Computed values

| Crystal | Space group | Case | Theory | Remark | Result | lab value |
|---|---|---|---|---|---|---|
| gaseous Ir(MeCp)(C4H6) | - | name: (butadiene)(methylcyclopentadienyl)iridium | PBE0-D3(BJ)//ωB97X-D3(BJ) | not checked against measurements; the ion is at best metastable | adiabatic electron affinity (the anion is rearranged) -0.76 eV; anion vertical detachment energy (the anion is rearranged) 1.30 eV | - |
| initially bare (110)-oriented rutile TiO₂ after a surface uptake of 3.5 × 10¹⁴ HBr/cm² | - | 1.15 nm² cell | r2SCAN+rVV10 | sensitive to the slab's thickness | shift of the vacuum level from the unmodified surface (against the potential deep in the slab) 0.61 eV | - |
| gas-phase dissociation ZnCl(hmds) → Zn(hmds) + Cl | - | hmds: bis(trimethylsilyl)amido | B2GP-PLYP-D3(BJ)//ωB97X-D3(BJ) | not checked against measurements | bond dissociation energy at 0 K 4.57 eV | - |
| bare Pt(111) surface | - | reaction Ru(tmm)(CO)3 → Ru(tmm)(CO)2* + CO* (Ru(tmm)(CO)3 = tricarbonyl(trimethylenemethane)ruthenium) at a full inhibitor layer of acetylacetone (enol) (bound by Hacac → C5H7O2* + ½ H2; 2.4 per nm²), 1.67 nm² cell, gas at 10 Pa | transition-state theory on r2SCAN+rVV10 | not checked against measurements; a higher saddle may lie on the way; from a constrained structure, not a true saddle; with estimated vibrations | log10 of the net rate per site in s⁻¹, ignoring competing reactions (150 °C) -25.1; log10 of the net rate per site in s⁻¹, ignoring competing reactions (250 °C) -20.7; log10 of the net rate per site in s⁻¹, ignoring competing reactions (350 °C) -17.6 | - |
| exchange reaction ScCl₃(g) + Al(CH₃)₃(g) → Sc(CH₃)Cl₂(g) + Al(CH₃)₂Cl(g) | - | - | CCSD(T)//ωB97X-D3(BJ) | not checked against measurements | reaction enthalpy at 298 K 45.4 kJ/mol | - |
| CuAl2 | I4/mcm | He trapped at a vacancy of Al, He next to 9 Al and 4 Cu, including the vacancy's formation, He taken from He gas, removed Al referred to the pure element | RPBE on rescaled r2SCAN geometries | not checked against measurements | solution energy (without zero-point energy) 2.20 eV; solution energy (with zero-point energy from r2SCAN) 2.27 eV | - |
| Al(N(CH₃)₂)(Cp)* → Al(Cp)* + N(CH₃)₂* on Al/Sc-terminated Al₃Sc(111) | - | - | RPBE//rev-vdW-DF2 | this method puts whole depositions too far uphill | reaction energy (each species adsorbed separately) -0.09 eV | - |
| H at the Σ9 (221)[1-10] symmetric tilt grain boundary in bcc Mo | - | one solute atom per 0.89 nm² | r²SCAN | this method missed its lab check | segregation energy from an interstitial site in bulk Mo (negative if bound) (most stable site) -0.89 eV | - |
| outward migration of oxygen at the Co/Si-terminated (100) surface of CoSi | - | 1.3 O atoms/nm², from its most stable site up to 2.15 Å deep to that on the surface | r2SCAN+rVV10 on rescaled rev-vdW-DF2 geometries | not checked against measurements; the slab may have a lower magnetic state | overall barrier (without zero-point energy) 0.39 eV | - |
| one Au atom on substrate-free monolayer 1H-MoTe₂ with an isolated O_Te point defect in the top Te sublayer | - | where it lands from above, in a periodic sheet of 63 atoms | HSE06+rVV10 on r2SCAN+rVV10 geometries | - | highest filled level relative to the vacuum (on the atom's side) -5.02 eV; lowest empty level relative to the vacuum (on the atom's side) -4.19 eV | - |
| LiAg2Ge | Fm-3m | - | RPBE | - | lattice constant a 6.5238 Å | a = 6.326 Å (diffraction) |
| an O vacancy near the interface of nitrided SiO2 on Si(001) | - | 5.0 Å into the amorphous SiO2 from interface 1, total charge 0, reaction: Si-Si + H2 → Si-H + H-Si | r2SCAN+rVV10 | one path at one site in one model; not checked against measurements | forward barrier 2.36 eV; reverse barrier 2.19 eV; reaction energy (final less initial state) 0.17 eV | - |
| monoclinic ZrO2 | P21/c | Pt on Zr's site, in its lowest form at each charge | HSE | not checked against measurements | change in formation energy at a hydrostatic volume change of -1.5% (charge 0) -16 meV; change in formation energy at a hydrostatic volume change of +1.5% (charge 0) 24 meV; change in formation energy at -2% biaxial strain in the (001) plane (charge 0) -196 meV; change in formation energy at +2% biaxial strain in the (001) plane (charge 0) 159 meV; change in formation energy at -1% strain under uniaxial stress along [100] (charge 0) 5 meV; change in formation energy at +1% strain under uniaxial stress along [100] (charge 0) -3 meV | - |
| SiO₂ | - | O recoil, α-quartz structure, bonded to 2 Si, 180-atom cell at 0 K, kicked about 3° off [11-20], 22° from pointing at a bonded neighbour, on a line that passes 0.3 Å from the O atom 4.9 Å ahead, one trajectory after a recoil of 39.1 eV | RPBE on r2SCAN geometries | not checked against measurements | potential energy over the perfect crystal's (at the trajectory's highest frame) 26.41 eV | - |
| wurtzite Al₀.₆₇Sc₀.₃₃N with 8.33% Y on the cation sublattice | - | (0001) film at -3% biaxial strain, one quasi-random Al28Sc16Y4N48 cell | DFT-LDA | not checked against measurements | lattice constant a 3.211 Å; lattice constant c 5.137 Å | - |
| short-circuited SrRuO₃/PbTiO₃/SrRuO₃ (001) capacitor with a tetragonal P4mm film and RuO₂-terminated electrodes | - | 17 cation planes thick, ending in PbO, at -3% biaxial strain, cubic perovskite SrRuO3 strained to fit the film, abrupt single-domain model | LDA on r2SCAN+rVV10 geometries | the same calculation in HSE06 missed its lab check; sensitive to spin; carriers spilled into the film in r2SCAN+rVV10, so barriers and fields reflect a pinned band edge, not the interface | electron barrier (interface that the polarization points away from) 1.35 eV; electron barrier (interface that the polarization points toward) -0.31 eV; hole barrier (interface that the polarization points away from) 0.30 eV; hole barrier (interface that the polarization points toward) 1.96 eV | - |
| aqueous conversion of [Co(C6H4O2)2]²⁻ (distorted tetrahedral, quartet, ligand bound by 4 phenolic O) to [Co(C6H4O2)2(H2O)]²⁻ (trigonal bipyramidal, quartet, ligand bound by 4 phenolic O) | - | balanced by liquid water; ligand, in any protonation state: catecholate | LC-ωPBE-D3(BJ)/SMD//B3LYP-D4 with no outer waters | not checked against measurements | standard Gibbs energy change at 25 °C 25.7 kJ/mol | - |
| pristine Ru(0001) | - | Cl atom (in ClSi; bonded to Si) of reacted SiH3Cl (split into ClSi (on Ru) and 3 × H (on Ru)), coverage 0.99 per nm² | r2SCAN ΔSCF on r2SCAN+rVV10 geometries | its lab check passed, but had no case like this; other products may be lower | core-level Cl 2p3/2 binding energy (from the Fermi level, calibrated to one measured line) 199.14 eV | - |
| Si at the Cu/TiN coincidence phase boundary with (111) planes facing each other and Ti-terminated TiN | - | one solute atom per 0.66 nm², matched at 4:3 surface cells, rotated by 30°, TiN strained by -2.4% and -2.4% | GGA-PBEsol | not checked against measurements; an idealized interface, with no sites tried inside the TiN | segregation energy from a substitutional site in bulk Cu (negative if bound) (most stable site) -0.55 eV | - |
| the reaction Mo(N(CH3)2)N* + H* → MoN* + HN(CH3)2* on Mo/N-terminated β-Mo2N(001) | - | - | rev-vdW-DF2 | this method missed its lab check; the saddle is only one stage's, and another may be higher; DFT didn't follow the whole path | activation barrier from the separately adsorbed reactants 1.72 eV | - |
| gas-phase reaction CH3NHCH2CH2N(CH3)CH3 → CH3N(CH3)CH2CH2NCH2 + H2 | - | - | PBE0-D3(BJ) | not checked against measurements | reaction enthalpy at 298 K 114.7 kJ/mol; reaction entropy at 298 K and 1 bar 118 J/(mol K) | - |
| Si2H6 adsorbed on Si-terminated tetragonal MoSi2(112) precovered with 4.0 N(CH3)2 per nm² | - | 1.24 nm² cell | r2SCAN+rVV10//rev-vdW-DF2 | the same calculation in rev-vdW-DF2 missed its lab check on clean surfaces | adsorption energy (negative if bound) -0.35 eV; change in adsorption energy from the clean surface (positive if weaker) 0.02 eV | - |
| glassy InGaZnO₄ | - | O atom (bonded to 1 In and 2 Ga at 1.88 to 2.08 Å), defect-free, quenched sample 3 | HSE06 on r2SCAN geometries | such values missed their lab check; a learned potential made the glass | quadrupole coupling C_Q of ¹⁷O 3.16 MHz | - |
| 4H-SiC | - | Ir in an interstitial position (Irᵢ), net spin 0 μB at charge +1 and 1 μB at charge 0 | HISS | - | mass-weighted displacement ΔQ between the charge states (+1/0) 3.16 amu^½ Å; largest displacement of an atom between the charge states (+1/0) 0.39 Å | - |
| the gas-phase dissociative ionization e⁻ + RhCp(CO)(NCMe) → RhCp(NCMe) + CO⁺ + 2 e⁻ | - | NCMe: acetonitrile | B2GP-PLYP-D3(BJ)//ωB97X-D3(BJ) | not checked against measurements | thermochemical threshold energy at 0 K 16.60 eV | - |
| PO/Co(0001) | - | - | RPBE//rev-vdW-DF2 | the same calculation in rev-vdW-DF2 missed its lab check | formation energy (against H2O(g), PH3(g) and H2(g)) -0.87 eV | - |
| LiNbO3-type LiTaO₃ | - | Mg in an interstitial position (Mgᵢ) | HSE | a lower state may be missing; the guest may have taken a host atom's site; a further charge may be stable; this method missed its lab check | highest stable charge 2 e | - |
| pristine RuAl (110) facet | - | surface Ru atom (bonded to 6 Al and 4 Ru, and to C and O of the adsorbate; 0.1 Å above the adsorbate-free surface's top heavy atom; one of 3 alike) beside intact adsorbed tricarbonyl(2,3-dimethylbutadiene)ruthenium, coverage 1.00 per nm² | PBEsol ΔSCF on r2SCAN+rVV10 geometries | its lab check passed, but had no case like this; at best metastable, as a reacted form is lower | core-level Ru 3d5/2 binding-energy shift (relative to the substrate's own line) 0.26 eV | - |
| dissociation of RuClBr₃⁻ into RuClBr₂ and Br⁻ in the gas phase | - | - | ωB97M-V//ωB97X-D3(BJ) | not checked against measurements; a ground state's spin is unsure | dissociation energy at 0 K 2.72 eV | - |
| gaseous Mg(NH2)(OiPr) | - | name: amido(isopropoxo)magnesium | ωB97X-D3(BJ) | - | Hirshfeld charge on the Mg atom 0.74 e; Hirshfeld charge on the amido ligand -0.35 e; Hirshfeld charge on the isopropoxo ligand -0.39 e | - |
| adsorbate-free GaAs(001) with the c(4×4)α structure | - | reaction CBr4(g) → CBr3* + Br* (dissociative adsorption; CBr3 goes to the As atom and Br to the Ga atom) at the two atoms of one dimer (bare Ga and bare As), the dimer is the middle one of its block, 1.28 nm² cell | transition-state theory on rev-vdW-DF2//r2SCAN+rVV10 | r2SCAN+rVV10 missed its lab check on barriers | log10 of the rate of crossing the barrier in s⁻¹ (from the gas at 1 Torr, per free site, 400 °C) 4.1; log10 of the rate of crossing the barrier in s⁻¹ (from the gas at 1 Torr, per free site, 550 °C) 3.7; log10 of the rate of crossing the barrier in s⁻¹ (from the gas at 1 Torr, per free site, 700 °C) 3.4; log10 of the rate constant of crossing the barrier in s⁻¹ (from the adsorbed state, 400 °C) 10.7; log10 of the rate constant of crossing the barrier in s⁻¹ (from the adsorbed state, 550 °C) 11.1; log10 of the rate constant of crossing the barrier in s⁻¹ (from the adsorbed state, 700 °C) 11.3 | - |
| gas-phase ion-pair dissociation e⁻ + FeI₃ → FeI₂⁺ + I⁻ + e⁻ | - | - | PBE0-D3(BJ)//ωB97X-D3(BJ) | not checked against measurements; a ground state's spin is unsure | thermochemical threshold energy at 0 K 7.51 eV | - |